Calculated properties

At the LDA level, a Si_Sn center (site 2 of 2) in BeCdSn2As4 (I-4, no. 82) (1-in-8 replacement) (remark: doubtful: it includes the strain energy of another functional's geometry) shows a ΔE_sub of -0.08 eV. At the PBEsol level, a Ca_Sc center (site 1 of 2) in YSc3Sb4 (Cmmm, no. 65) (1-in-12 replacement) shows a density of states within about 0.4 eV of the Fermi energy of 0.212 states/eV per atom. According to SevenNet-l3i5 (machine-learned potential), ScMnRh2 (Fm-3m) (remark: without LO-TO splitting) has a top zone-centre optical mode of 197 cm^-1. According to LDA, a Se_Te center (site 5 of 7) in MgCd5ZnTe7 (R3m, no. 160) (1-in-21 replacement) (remark: doubtful: it includes the strain energy of another functional's geometry) has a ΔE_sub of -0.43 eV. At the PET-OMat-S (machine-learned potential) level, a Cu_Pb center in La2PbTiO6 (R3, no. 146) (1-in-4 replacement) shows a ΔE_sub of 0.86 eV. At the r2SCAN+D3(BJ)-ATM level, lithium orthotantalate (C2/m, no. 12) shows an average volume per atom of 9.2 Å³/atom. Measurements on Li3TaO4 (C2/c) find a volume of 9.43 Å³/atom (293 K, diffraction). According to PBEsol, Zr2MoAu (P4/mmm, no. 123) has a B0 of 155 GPa. According to PET-OMAD-S (machine-learned potential), ordered Sc4AsSe0.5S2.5 (Immm, no. 71) has an average volume per atom of 18.1 Å³/atom. At the HSE06 level, a V_Co^{0} center in a sheet of CoTeMoO6 (36-atom simulation cell) (remark: not the ground state; doubtful) shows a conduction band minimum below the vacuum level of 6.90 eV. According to PBE0, β-bismuth tantalate has a theoretical widest DOS gap near the Fermi level EF of 4.984 eV and a theoretical electronic gap between occupied and empty levels of 4.984 eV. In experiments on it, the band gap is 3.06 eV (powder, UV-vis diffuse reflectance). According to HSE06, the (11-20) Nb4AuSiC2 surface (P-6m2, no. 187) (7.9 Å thick) has a workfunction of 3.95 eV. According to r2SCAN+rVV10, MnFe3PdNi (Pm, no. 6) has a density of states within about 0.4 eV of the Fermi energy of 0.655 states/eV per atom and a spin polarisation of the electronic states near the Fermi level of -59.35 %. At the r²SCAN level, a Ni_Zn center in Ag5ZnSb (P4/mmm, no. 123) (1-in-4 replacement) shows an a of 4.027 Å, a c of 8.233 Å, an average distance from the dopant site to its 12 nearest neighbors of 2.825 Å and a change in cell volume per atom of -0.808 %. At the HSE06 level, the (10-10) Y2Rh3Si surface (P6_3/mmc, no. 194) (14.2 Å thick) (remark: doubtful: it includes the strain energy of another functional's geometry) shows a surface energy of 1.71 J/m². According to GAM, LaNiCu2 (P-1) has a density of states within about 0.2 eV of the Fermi energy of 0.619 states/eV per atom. According to HSE06, a Hg_Ag center (5-fold site) in Ag6SiSO8 (I4_1/amd, no. 141) (1-in-12 replacement) (remark: doubtful: it includes the strain energy of another functional's geometry) has a ΔE_sub of 0.49 eV. At the r²SCAN level, the (11-20) surface of CaZnPb (P63mc) (11.8 Å film) (remark: doubtful) shows a workfunction of 3.63 eV. At the r²SCAN level, a V_Rh^{0} center in HfRh2Ga (I4/mmm, no. 139) (32-atom simulation cell) shows a density of states within about 0.4 eV of the Fermi energy of 0.336 states/eV per atom. According to r2SCAN+SOC, Ru substituting for Hf (12-fold site) in Hf5Te4 (I4/m) (1 in 15) has a density of states within about 0.4 eV of the Fermi energy of 0.581 states/eV per atom. At the HSE12s+SOC level, HfSb2 (P4/nmm) shows a theoretical Eg of 0.00 eV. At the r²SCAN level, a V_Ge^{0} center (site 1 of 2) in YGe2TaO8 (I-4m2, no. 119) (36-atom simulation cell) shows a mean outward displacement of first-shell atoms from the defect site of 0.070 Å and a largest host-atom relaxation distance of 0.322 Å. At the PBEsol level, CsIBr (Cm, no. 8) shows an average volume per atom of 50.0 Å³/atom. At the HSE06 level, a neutral Cu-on-Mg antisite in MgAu3Cu (C2/c) (30-atom cell) shows a density of states within about 0.4 eV of the Fermi energy of 0.245 states/eV per atom. At the r²SCAN level, a Be_Ge center in lonsdaleite germanium (6.25% Be doping) shows an a of 3.933 Å, a c of 6.587 Å, an average distance from the dopant site to its 4 nearest neighbors of 2.272 Å and a change in cell volume per atom of -3.092 %.